Relaxed structures from a DFT study of Ta on In's site in InN (P63mc)

They can include metastable forms, forms that only their symmetry keeps from distorting, and reference structures, such as a clean host or a free molecule. Many lattices were held, and may come from another functional.

A supercell with the defect (35 In, 36 N and 1 Ta atoms, charge +2), relaxed in r2SCAN:
72
Lattice="10.6553 0 0 5.3277 9.2278 0 0 0 11.4581" pbc="T T T"
In 10.655 8.202 0.004
N 10.656 2.05 1.954
N 3.549 2.052 2.152
N 7.107 2.052 2.152
N 5.328 5.126 2.157
N 8.88 5.123 2.152
N 12.431 5.123 2.152
N 7.101 8.204 2.152
N 10.655 8.202 2.168
N 14.21 8.203 2.152
In 1.805 1.008 2.85
In 5.328 1.022 2.862
In 8.851 1.008 2.85
In 3.556 4.103 2.864
In 7.099 4.103 2.864
In 10.655 4.134 2.85
In 5.328 7.171 2.864
In 8.882 7.178 2.862
In 12.429 7.178 2.862
N 1.766 1.03 5.006
N 5.328 1.029 5.031
N 8.89 1.03 5.006
N 3.548 4.099 5.031
N 7.107 4.099 5.031
N 10.655 4.089 5.006
N 5.328 7.18 5.031
N 8.876 7.175 5.031
N 12.435 7.175 5.031
In 10.655 2.05 5.714
In 3.551 2.051 5.717
In 7.105 2.051 5.717
In 5.328 5.126 5.711
In 8.879 5.125 5.717
In 12.431 5.125 5.717
In 7.102 8.202 5.717
In 10.655 8.202 5.712
In 14.208 8.202 5.717
N 3.544 2.045 7.904
N 7.112 2.044 7.905
N 10.655 2.05 7.894
N 5.328 5.126 7.884
N 8.888 5.122 7.904
N 12.423 5.122 7.905
N 7.104 8.212 7.905
N 10.655 8.202 7.885
N 14.207 8.212 7.904
In 1.772 1.027 8.553
In 5.328 1.017 8.566
In 8.884 1.027 8.553
In 3.557 4.104 8.567
In 7.099 4.103 8.567
In 10.655 4.096 8.553
In 5.328 7.171 8.567
In 8.886 7.18 8.566
In 12.425 7.18 8.566
N 5.328 1.021 10.749
N 3.55 4.099 10.742
N 7.106 4.099 10.742
N 5.328 7.179 10.742
N 8.883 7.178 10.749
N 12.428 7.178 10.749
N 1.626 1.111 10.819
N 9.029 1.112 10.819
N 10.656 3.927 10.819
Ta 10.656 2.05 11.446
In 5.328 5.126 11.446
In 3.574 2.072 11.454
In 7.082 2.073 11.454
In 8.849 5.134 11.454
In 12.462 5.134 11.454
In 7.095 8.171 11.454
In 14.216 8.172 11.454

A supercell with the defect (95 In, 96 N and 1 Ta atoms, charge +2), relaxed in r2SCAN:
192
Lattice="14.2071 0 0 7.1036 12.3037 0 0 0 17.1871" pbc="T T T"
N 14.206 2.05 1.953
N 3.544 2.051 2.151
N 7.103 2.051 2.152
N 10.662 2.052 2.152
N 5.325 5.125 2.154
N 8.879 5.125 2.154
N 12.433 5.12 2.151
N 15.979 5.119 2.151
N 7.103 8.203 2.154
N 10.654 8.202 2.152
N 14.206 8.201 2.16
N 17.759 8.201 2.152
N 8.875 11.283 2.151
N 12.43 11.278 2.16
N 15.983 11.278 2.16
N 19.539 11.283 2.151
In 1.803 1.008 2.855
In 5.333 1.022 2.856
In 8.872 1.022 2.856
In 12.402 1.009 2.856
In 3.559 4.105 2.862
In 7.102 4.102 2.855
In 10.646 4.106 2.862
In 14.206 4.132 2.855
In 5.328 7.176 2.855
In 8.878 7.176 2.855
In 12.429 7.184 2.857
In 15.983 7.183 2.857
In 7.103 10.243 2.861
In 10.66 10.248 2.856
In 17.753 10.248 2.856
In 14.207 10.253 2.86
N 1.762 1.034 5.005
N 5.325 1.027 5.023
N 8.884 1.028 5.023
N 12.446 1.034 5.005
N 3.55 4.101 5.024
N 7.104 4.102 5.024
N 10.658 4.101 5.024
N 14.207 4.086 5.005
N 5.328 7.178 5.024
N 8.88 7.178 5.024
N 12.432 7.174 5.023
N 15.983 7.174 5.023
N 7.105 10.256 5.024
N 10.653 10.256 5.023
N 14.208 10.254 5.028
N 17.763 10.257 5.023
In 3.552 2.053 5.72
In 7.104 2.052 5.721
In 10.656 2.054 5.721
In 14.208 2.052 5.743
In 5.329 5.128 5.721
In 8.878 5.128 5.721
In 12.43 5.127 5.721
In 15.985 5.127 5.721
In 7.104 8.202 5.721
In 10.655 8.203 5.721
In 14.208 8.203 5.721
In 17.76 8.203 5.721
In 8.879 11.278 5.721
In 12.431 11.279 5.721
In 15.984 11.28 5.721
In 19.537 11.278 5.721
N 3.547 2.048 7.89
N 7.103 2.048 7.891
N 10.658 2.049 7.89
N 14.206 2.05 7.906
N 5.324 5.124 7.893
N 8.881 5.124 7.893
N 12.433 5.123 7.891
N 15.979 5.123 7.89
N 7.103 8.204 7.893
N 10.656 8.202 7.892
N 14.206 8.2 7.893
N 17.757 8.202 7.891
N 8.878 11.282 7.89
N 12.429 11.279 7.892
N 15.984 11.279 7.892
N 19.535 11.282 7.89
In 1.778 1.022 8.592
In 5.326 1.025 8.582
In 8.879 1.025 8.582
In 12.427 1.023 8.592
In 3.55 4.1 8.584
In 7.102 4.1 8.58
In 10.656 4.1 8.585
In 14.206 4.105 8.592
In 5.326 7.177 8.579
In 8.879 7.177 8.58
In 12.43 7.176 8.582
In 15.982 7.176 8.582
In 7.103 10.254 8.585
In 10.654 10.253 8.582
In 14.206 10.252 8.577
In 17.758 10.252 8.582
N 1.779 1.025 10.769
N 5.327 1.028 10.759
N 8.882 1.028 10.759
N 12.43 1.025 10.77
N 3.55 4.1 10.764
N 7.104 4.101 10.754
N 10.659 4.101 10.764
N 14.208 4.104 10.77
N 5.328 7.178 10.754
N 8.881 7.179 10.754
N 12.432 7.175 10.76
N 15.984 7.175 10.759
N 7.105 10.257 10.764
N 10.654 10.255 10.759
N 14.208 10.254 10.752
N 17.762 10.255 10.759
In 3.556 2.051 11.448
In 7.104 2.052 11.44
In 10.653 2.052 11.448
In 14.208 2.051 11.431
In 5.331 5.129 11.436
In 8.877 5.129 11.437
In 12.43 5.13 11.448
In 15.986 5.13 11.448
In 7.104 8.2 11.436
In 10.655 8.203 11.44
In 14.208 8.205 11.438
In 17.76 8.203 11.44
In 8.882 11.276 11.448
In 12.434 11.278 11.438
In 15.982 11.278 11.438
In 19.534 11.276 11.448
N 3.545 2.046 13.64
N 7.103 2.049 13.62
N 10.661 2.047 13.641
N 14.206 2.049 13.625
N 5.328 5.126 13.614
N 8.878 5.126 13.614
N 12.437 5.122 13.642
N 15.976 5.122 13.641
N 7.103 8.2 13.614
N 10.655 8.202 13.62
N 14.206 8.203 13.615
N 17.758 8.201 13.62
N 8.879 11.284 13.641
N 12.431 11.277 13.615
N 15.982 11.277 13.615
N 19.535 11.284 13.641
In 1.772 1.027 14.275
In 5.333 1.018 14.3
In 8.873 1.019 14.3
In 12.433 1.026 14.275
In 3.561 4.106 14.3
In 7.103 4.101 14.3
In 10.645 4.106 14.3
In 14.207 4.096 14.276
In 5.327 7.176 14.3
In 8.878 7.176 14.3
In 12.433 7.184 14.3
In 15.98 7.184 14.3
In 7.103 10.241 14.3
In 10.663 10.25 14.3
In 14.207 10.252 14.301
In 17.75 10.25 14.3
N 5.31 1.023 16.479
N 8.898 1.024 16.479
N 1.623 1.118 16.546
N 12.584 1.114 16.546
N 14.211 3.922 16.546
N 3.549 4.1 16.475
N 7.105 4.098 16.476
N 10.66 4.1 16.476
N 5.325 7.18 16.476
N 8.884 7.18 16.476
N 12.444 7.164 16.479
N 15.973 7.163 16.479
N 7.105 10.258 16.476
N 10.65 10.27 16.479
N 14.209 10.254 16.478
N 17.767 10.27 16.479
In 3.574 2.074 17.182
In 7.104 2.052 17.17
In 10.635 2.074 17.182
Ta 14.207 2.05 17.174
In 5.337 5.132 17.172
In 8.872 5.132 17.172
In 12.403 5.136 17.182
In 16.014 5.134 17.182
In 7.105 8.194 17.171
In 10.656 8.203 17.17
In 14.208 8.209 17.18
In 17.76 8.203 17.17
In 8.873 11.25 17.182
In 19.544 11.25 17.182
In 12.437 11.276 17.18
In 15.98 11.277 17.181

A supercell with the defect (35 In, 36 N and 1 Ta atoms, charge +2), relaxed in HSE06 with r2SCAN's correction to the forces for the k-mesh:
72
Lattice="10.6243 0 0 5.3121 9.2009 0 0 0 11.4247" pbc="T T T"
In 10.628 8.182 0.004
N 10.621 2.042 1.948
N 3.536 2.044 2.146
N 7.082 2.043 2.146
N 8.85 5.105 2.146
N 12.392 5.105 2.146
N 7.076 8.177 2.146
N 14.165 8.176 2.146
N 5.309 5.109 2.151
N 10.621 8.176 2.161
In 1.799 1.001 2.841
In 8.819 1.001 2.841
In 10.621 4.123 2.841
In 5.309 1.016 2.854
In 3.543 4.089 2.856
In 7.074 4.089 2.857
In 5.308 7.147 2.857
In 8.852 7.155 2.854
In 12.388 7.155 2.854
N 1.765 1.03 4.99
N 5.316 1.028 5.017
N 8.866 1.03 4.99
N 3.542 4.09 5.017
N 7.089 4.09 5.017
N 10.628 4.081 4.99
N 5.316 7.162 5.018
N 8.854 7.157 5.017
N 12.401 7.157 5.017
In 3.545 2.049 5.7
In 7.087 2.049 5.7
In 10.628 2.048 5.693
In 5.316 5.115 5.696
In 8.857 5.114 5.7
In 12.399 5.114 5.7
In 7.085 8.182 5.7
In 10.628 8.182 5.697
In 14.17 8.182 5.7
N 3.53 2.036 7.882
N 7.088 2.036 7.882
N 10.621 2.042 7.868
N 5.309 5.109 7.863
N 8.859 5.104 7.882
N 12.383 5.104 7.882
N 7.081 8.186 7.883
N 10.621 8.176 7.865
N 14.162 8.186 7.882
In 1.762 1.023 8.524
In 5.308 1.012 8.543
In 8.855 1.022 8.524
In 3.542 4.089 8.543
In 7.075 4.089 8.542
In 10.621 4.081 8.524
In 5.309 7.148 8.543
In 8.856 7.157 8.543
In 12.385 7.157 8.543
N 5.316 1.022 10.719
N 3.543 4.091 10.712
N 7.089 4.091 10.712
N 5.315 7.162 10.712
N 8.859 7.16 10.72
N 12.396 7.16 10.719
N 1.624 1.111 10.788
N 9.007 1.112 10.788
N 10.628 3.918 10.788
Ta 10.628 2.048 11.413
In 3.568 2.072 11.422
In 7.064 2.072 11.422
In 5.316 5.115 11.413
In 8.824 5.122 11.422
In 12.431 5.122 11.422
In 7.076 8.15 11.423
In 14.179 8.15 11.423

A supercell with the defect (35 In, 36 N and 1 Ta atoms, charge +2), relaxed in PBEsol with r2SCAN's correction to the forces for the k-mesh:
72
Lattice="10.6145 0 0 5.3072 9.1924 0 0 0 11.4318" pbc="T T T"
In 10.619 8.175 0.006
N 10.61 2.04 1.951
N 3.532 2.041 2.146
N 7.076 2.041 2.146
N 8.842 5.101 2.146
N 12.379 5.1 2.146
N 7.07 8.169 2.146
N 14.152 8.169 2.146
N 5.303 5.103 2.152
N 10.611 8.168 2.162
In 1.792 1.003 2.845
In 8.814 1.002 2.846
In 10.61 4.113 2.846
In 5.304 1.016 2.857
In 3.538 4.085 2.858
In 7.068 4.085 2.859
In 5.303 7.141 2.858
In 8.844 7.148 2.857
In 12.377 7.148 2.857
N 1.763 1.03 4.994
N 5.311 1.028 5.018
N 8.859 1.03 4.995
N 3.538 4.087 5.018
N 7.083 4.087 5.019
N 10.618 4.077 4.995
N 5.311 7.156 5.018
N 8.846 7.151 5.018
N 12.391 7.151 5.018
In 3.54 2.047 5.705
In 7.081 2.047 5.706
In 10.618 2.046 5.705
In 5.311 5.11 5.699
In 8.85 5.109 5.706
In 12.387 5.109 5.706
In 7.079 8.176 5.705
In 10.618 8.175 5.7
In 14.158 8.175 5.705
N 3.527 2.034 7.884
N 7.08 2.034 7.885
N 10.611 2.039 7.877
N 5.304 5.103 7.864
N 8.85 5.099 7.885
N 12.371 5.1 7.885
N 7.074 8.176 7.884
N 10.611 8.168 7.865
N 14.149 8.176 7.884
In 1.762 1.02 8.538
In 5.303 1.011 8.549
In 8.845 1.02 8.538
In 3.539 4.085 8.549
In 7.068 4.085 8.549
In 10.611 4.078 8.538
In 5.304 7.141 8.548
In 8.848 7.15 8.548
In 12.374 7.15 8.548
N 5.311 1.021 10.722
N 3.54 4.087 10.716
N 7.082 4.088 10.716
N 5.311 7.155 10.715
N 8.854 7.155 10.722
N 12.384 7.155 10.722
N 1.626 1.109 10.793
N 8.994 1.109 10.793
N 10.62 3.919 10.793
Ta 10.618 2.046 11.42
In 3.563 2.068 11.429
In 7.06 2.069 11.429
In 5.311 5.11 11.421
In 8.82 5.119 11.429
In 12.417 5.118 11.429
In 7.072 8.145 11.429
In 14.165 8.145 11.429
